GdVO4 (space group P4/nbm); CHGNet 0.3.0 (machine-learned potential); atomic volume: 12.5 Å³ per atom [expt.: GdVO4 (I41/amd): volume = 13.63 Å³/atom (diffraction)]
CaSi₂Al₂ (space group #129); PBEsol; atomic volume: 19.6 Å³ per atom [expt.: CaSi2Al2 (P-3m1): volume = 21.11 Å³/atom (diffraction)]
TlTeH (space group #2), +1.6% biaxial strain in the (100) plane; rVV10; atomic volume: 30.4 Å³ per atom
AlCuNiTi (space group #216), at 8 GPa; BEEF-vdW; atomic volume: 12.7 Å³ per atom
PbCdF₆ (space group #148); OFR2; atomic volume: 15.1 Å³ per atom
PdLi₂H₆ (space group #225); r2SCAN; atomic volume: 8.2 Å³ per atom
Al₂Ga₃P₄Sb (space group #160); HSE06; atomic volume: 22.0 Å³ per atom
Al₄NP₂As (space group #25), -0.5% uniaxial strain along [001]; r2SCAN; atomic volume: 17.9 Å³ per atom
Zn₃MnO₄ (space group #215); HISS; atomic volume: 12.1 Å³ per atom
NbW3 (space group Immm), at 8 GPa; mBEEF; atomic volume: 15.4 Å³ per atom
LaTe₂ (space group #12), -0.75% uniaxial strain along [100]; MACE-MPA-0 (machine-learned potential); atomic volume: 36.7 Å³ per atom [expt.: unstrained LaTe2 (P4/nmm): volume = 31.74 Å³/atom (diffraction)]
D03 Fe3Ga (space group Fm-3m), at 4 GPa; r2SCAN; atomic volume: 11.9 Å³ per atom [expt.: Fe3Ga (Pm-3m) at ambient pressure: volume = 12.67 Å³/atom (diffraction)]